GGA-PBEsol gives RbNaPtI₆ (space group #216) (remark: doubtful: the gap is so narrow that the bands may be crossed or inverted) a computed smallest direct gap of 0.166 eV.
GGA-PBEsol predicts that ZrCl₄ (space group #13) has a computed band gap of 3.51 eV.
LAK predicts that FeNi2 (space group Cmmm) has a density of states within about 0.2 eV of the Fermi level of 0.655 states/eV per atom, a spin polarisation near the Fermi level of -63.54 % and a largest spin moment on one atom of 3.148 μB.
SevenNet-l3i5 (machine-learned potential) gives Zn6WTeN8 (space group Pm) (+2.4% uniaxial strain along [001], other dimensions held) an energy relative to the unstrained cell of 4.571 meV/atom and a uniaxial stress, positive in tension of 4.685 GPa.
GGA-PBEsol gives ScCu₂ (space group #139) (external pressure of 10 GPa) a lattice constant a of 3.168 Å, a lattice constant c of 8.090 Å, a density of 7.037 g/cm³, a mean distance to the nearest neighbour of 2.577 Å, a shortest distance from Sc to its first shell of neighbours of 2.632 Å and a longest distance from Sc to its first shell of neighbours of 2.649 Å.
PBE+D3(BJ) gives WMo₃Te₈ (space group #6) (-1% axial strain in the [010] direction) a density of states within about 0.4 eV of the Fermi level of 0.360 states/eV per atom, an energy relative to the unstrained cell of 0.817 meV/atom and a uniaxial stress, positive in tension of -0.985 GPa.
PBE0 predicts that Al₃AsSb₂ (space group #156) has a computed band gap of 1.66 eV.
PBE+D3(BJ) predicts that InAlN₂ (space group #115) has a hole mass (harmonic mean over directions) of 0.343 m_e, a shear modulus (Hill average) of 78.64 GPa, a Young's modulus (Hill average) of 202.6 GPa, an elastic constant C11 of 295.4 GPa and an elastic constant C12 of 54.97 GPa.
PET-OMAD-S (machine-learned potential) gives Tl₆NbAsSe₈ (space group #215) (under biaxial strain of -2% in the (001) plane) a volume of 28.2 Å³ per atom.
r²SCAN gives Li2CoNiO4 (space group Imma) a magnetic moment of 0.12 μB per atom.
r2SCAN+rVV10 predicts that LaCrGe₃ (space group #194) has a computed band gap of 0.00 eV. As measured, LaCrGe3 (P63/mmc) has a band gap of 0 eV (hexagonal, metallic, no gap).
PBE+U predicts that Li4CrVO6 (space group C2/c) has a magnetic moment of 0.25 μB per atom.
PBE0@PBE gives h-BN (space group P63/mmc) (-2% uniaxial strain along [11-20]) (remark: doubtful: the step to a band edge, which was taken from another method's bands, may not hold here) a computed smallest direct gap of 5.611 eV. Experiment gives BN (hexagonal (layered), P63/mmc) a smallest direct gap of 6.42 eV (film, 300 K, photocurrent excitation spectroscopy).
WC gives BaFeF₄ (space group #36) (spins antiparallel between neighbouring (001) planes) a largest spin moment on one atom of 3.590 μB and an energy relative to the ferromagnetic start of -9.70 meV per Fe atom. Experimentally, BaFeF4 (Cmc21) has an ordered moment of 4.2 μB (for Fe).
PBE+U predicts that YCoFeO4 (space group P-1) has a volume of 12.8 Å³ per atom.
r²SCAN gives NaAg₇O₄ (space group #166) an electron effective mass of 1.77 electron masses.